Computed values

formula	symmetry	case	functional	result	experiment
Tl7Ag36Te22	Fm-3m	-	r²SCAN+rVV10	volume 25 Å³ per atom	volume 25.28 Å³/atom (diffraction)
GdTl$_3$(110) surface	Pm$\bar{3}$m	outermost layer half a layer of Tl, subsurface GdTl	r2SCAN	surface energy 0.7 J/m²	-